formula	space group	system	measured	theory	result
Cu2 Hg1 Se2 Sn1 Te2	#42	-	-	r2SCAN	D(E) averaged from about 0.4 eV below to about 0.4 eV above EF 0.145 states/eV per atom
delafossite CuGaO2	-	Sb-for-Ga substitution (Sb(Ga)), 25% Sb-doped	undoped CuGaO2 (R-3m): band gap = 2.55 eV (powder, optical absorption)	HSE06	theoretical widest band gap in the vicinity of the Fermi level 2.023 eV; theoretical HOMO-LUMO energy gap ΔEHL 2.023 eV